We ran HSE06@PBE on wurtzite CdTe (P63mc) and found that its theoretical direct band gap is 1.499 eV. As measured, CdTe (P63mc) has a band gap of 1.47 eV (film, UV-Vis absorption).

We ran GW (G₀W₀@PBE) on Ga1 In1 S1 Se1 (P-6m2, no. 187) and found that its theoretical direct band gap is 1.377 eV.

We ran PBE0+D3(BJ)-ATM on In3Ga3Al2N8 (Cm) (+3% biaxial strain in the (100) plane) and found that its theoretical direct band gap is 2.466 eV.

When HfTi3O8 (C2/m) (-0.75% uniaxial strain along [001]) is calculated with HSE06, the theoretical direct band gap is 3.429 eV.

When CdHgSSe (P3m1) (+2% biaxial strain in the (0001) plane, other dimensions held) is calculated with PBE0, the theoretical direct band gap is 1.176 eV.

When β-Ge3N4 (P6_3/m, no. 176) (initial symmetry P63/m) is calculated with PBEsol, the theoretical direct band gap is 2.132 eV.

When C1 Si14 Sn1 (P-42m, no. 111) is calculated with SCAN, the theoretical direct band gap is 0.348 eV.

We ran PBE on Ge1 O4 Sn2 Zn1 (Cm, no. 8) ((100) biaxial strain, ε = -1.2%) and found that its theoretical direct band gap is 1.766 eV.

When Mg2 N4 Si1 Sn1 (I-4, no. 82) (at 8 gigapascals) is calculated with GW (G₀W₀@PBE), the theoretical direct band gap is 4.084 eV.

When orthorhombic SiS2 (Ibam) (+2.4% biaxial strain in the (001) plane) is calculated with GW (G₀W₀@PBE), the theoretical direct band gap is 5.009 eV.

We ran PBE0@PBE on F6 Na1 Sb1 (Fm-3m, no. 225) (+1.6% strain applied along the [110] axis) and found that its theoretical direct band gap is 8.215 eV.

When Al2AsP (P3m1) (+3% biaxial strain in the (10-10) plane) is calculated with GW (G₀W₀@PBE), the theoretical direct band gap is 2.263 eV.